Simulation summary

With SevenNet-l3i5 (machine-learned potential), we obtain for Al6NiRh2Ru3 in Immm a volume per atom of 13 Å³ per atom.

Calculations on Sn3Si2GeS12 in P2 (at 2.5 GPa) with r2SCAN yield a volume per atom of 23 Å³ per atom.

With PET-OMAD-S (machine-learned potential), we obtain for PbSi7 in Cm a volume per atom of 22 Å³ per atom.

Calculations on LiMnVF6 in P42nm with PBEsol yield a volume per atom of 11 Å³ per atom. Measurements on it find a volume of 11.72 Å³/atom (293 K, diffraction).

With MACE-MPA-0+D3(BJ) (machine-learned potential), we obtain for Zr2N2ClBr in Pmm2 (+0.8% biaxial strain in the (001) plane) a volume per atom of 21 Å³ per atom.

With PET-OMAD-S (machine-learned potential), we obtain for MoN in P6_3/mmc (-2.4% biaxial strain in the (0001) plane) a volume per atom of 10 Å³ per atom. Measurements on unstrained MoN (P63mc) find a volume of 10.01 Å³/atom (diffraction).

Calculations on ordered Mg0.5Zn0.5O in P3m1 (-2% biaxial strain in the (10-10) plane) with PET-OMAD-S+D3(BJ) (machine-learned potential) yield a volume per atom of 11 Å³ per atom.

Calculations on BiTlS2 in R-3m (-0.75% biaxial strain in the (0001) plane) with PBE yield a volume per atom of 28 Å³ per atom. As measured, unstrained BiTlS2 (R-3m) has a volume of 26.59 Å³/atom (295 K, diffraction).

Calculations on InPdAu2 in P3m1 with SevenNet-l3i5 (machine-learned potential) yield a volume per atom of 19 Å³ per atom.

Calculations on Cr3Se4 in C2/m with PET-OMat-S (machine-learned potential) yield a volume per atom of 20 Å³ per atom.

With EAM (force field), we obtain for Al3Ag in C2/m (+0.8% biaxial strain in the (001) plane) a volume per atom of 17 Å³ per atom.

Calculations on Mg3Zn5S8 in Pm (-1% biaxial strain in the (100) plane) with LDA yield a volume per atom of 20 Å³ per atom.

With MACE-MPA-0 (machine-learned potential), we obtain for ordered Ba0.5Sr0.5RuO3 in Amm2 a volume per atom of 13 Å³ per atom.

Calculations on Ni2Ta3Si in Fd-3m (at 5 GPa) with PBEsol yield a volume per atom of 14 Å³ per atom.

With PBE+U, we obtain for Mn2SrF10 in Pc a volume per atom of 16 Å³ per atom.

With r2SCAN+rVV10, we obtain for Ge2InTaO6 in P4/mmm a volume per atom of 13 Å³ per atom.

With r2SCAN, we obtain for ZrHf2SiO8 in I-4m2 (-1.5% biaxial strain in the (001) plane) a volume per atom of 12 Å³ per atom.

Calculations on WTa2CN2 in Amm2 (+2.4% biaxial strain in the (100) plane) with PET-MAD-S 1.6 (machine-learned potential) yield a volume per atom of 11 Å³ per atom.

Calculations on SnBaF4 in P4/nmm (-2.4% biaxial strain in the (001) plane) with PBE+D3(BJ) yield a volume per atom of 17 Å³ per atom.

Calculations on AlCu in R-3m with PBEsol yield a volume per atom of 13 Å³ per atom. Experimentally, AlCu (C2/m) has a volume of 14.03 Å³/atom (diffraction).

Calculations on Ga6Pt6CoY4 in Im-3m with PBE yield a volume per atom of 18 Å³ per atom.

Calculations on NiWO4 in P2/c (+0.75% uniaxial strain along [001]) with PBEsol yield a volume per atom of 10 Å³ per atom. When unstrained NiWO4 (P2/c) is measured, the volume is 10.65 Å³/atom (diffraction).

With PBE, we obtain for Au2O3 in Fdd2 (at 4 GPa) a volume per atom of 13 Å³ per atom. Experiment gives Au2O3 (Fdd2) at ambient pressure a volume of 12.95 Å³/atom (diffraction).

With PBE, we obtain for ordered Zr0.5Ti0.5Si in Pmmm (at 6 GPa) a volume per atom of 16 Å³ per atom.

With rVV10+SOC, we obtain for Al4In2N3Sb3 in P3m1 (at 6 GPa) a volume per atom of 18 Å³ per atom.

Calculations on Sr2WReO6 in Fm-3m with MACE-MPA-0 (machine-learned potential) yield a volume per atom of 13 Å³ per atom.

Calculations on ZnPb2N2 in I4/mmm (at 10 GPa) with PBEsol yield a volume per atom of 16 Å³ per atom.

Calculations on IrAg in Cmmm with r2SCAN yield a volume per atom of 16 Å³ per atom.

Calculations on Si6C5Ge in Cm (+0.5% biaxial strain in the (001) plane) with PBE yield a volume per atom of 12 Å³ per atom.

Calculations on Co3Al4 in C2/m with PBE yield a volume per atom of 14 Å³ per atom.

Calculations on WPBr in P-6m2 with LDA yield a volume per atom of 17 Å³ per atom.

With PBE, we obtain for NaPO3 in R-3c (-3% biaxial strain in the (0001) plane) a volume per atom of 14 Å³ per atom. As measured, unstrained NaPO3 (P21/c) has a volume of 13.12 Å³/atom (diffraction).